zinc-blende ZnS (space group F-43m), +1.6% biaxial strain in the (001) plane, other dimensions held / GW (G0W0 from PBE) / calculated band gap: 3.19 eV; vs expt.: unstrained ZnS (zincblende, F-43m): band gap = 3.8 eV (direct)
cristobalite-type BPO4 (space group I-4, tetragonal) / HSE06@PBE / calculated band gap: 9.40 eV
chalcopyrite CdGeP2 / HSE06@PBE / calculated band gap: 1.62 eV; vs expt.: band gap = 1.72 eV (chalcopyrite, 300 K, direct, undoped)
VAlNAs (space group P3m1, trigonal) / PBEsol / calculated band gap: 0.00 eV
zinc-blende CdSe (space group F-43m, cubic), (001)-plane biaxial strain: +0.8% / HSE06@PBE / calculated band gap: 1.32 eV; vs expt.: unstrained CdSe (zincblende, F-43m): band gap = 1.7 eV (300 K)
HfPd2Li (space group Fm-3m) / PBEsol / calculated band gap: 0.00 eV
vacancy-ordered double perovskite Rb2SnCl6 (space group Fm-3m, cubic) / PBEsol+D3(BJ) / calculated band gap: 2.41 eV; vs expt.: optical gap = 4.42 eV (powder, diffuse reflectance)
MgPbSe2 (space group R-3m, rhombohedral) / HSE06 / calculated band gap: 1.21 eV
PdRh3 (space group Pm-3m, cubic) / PBEsol / calculated band gap: 0.00 eV
GaAlSb2 (space group P-4m2, tetragonal), at a pressure of 4 GPa / SCAN / calculated band gap: 0.71 eV
ZnSe, at a pressure of 2 GPa / PBE / calculated band gap: 1.49 eV; vs expt.: ZnSe (zincblende, F-43m) at ambient pressure: band gap = 2.7 eV (298 K)
GaBAs2 (space group P-4m2, tetragonal) / GW (G0W0 from PBE) / calculated band gap: 0.90 eV
LuBSe3 (space group R-3c) / LDA / calculated band gap: 1.45 eV
layered perovskite Sr2TiO4, at a pressure of 2 GPa / PBE / calculated band gap: 2.04 eV; vs expt.: Sr2TiO4 (I4/mmm) at ambient pressure: band gap = 3.52 eV (powder, 295 K, diffuse reflectance)
SrAlGeH (space group P3m1) / HSE03 / calculated band gap: 0.94 eV
rock-salt SrS (space group Fm-3m, cubic), under uniaxial strain of +1% in the [001] direction, other dimensions fixed / GW (G0W0 from PBE) / calculated band gap: 3.90 eV; vs expt.: unstrained SrS (Fm-3m): band gap = 4.1 eV (298 K)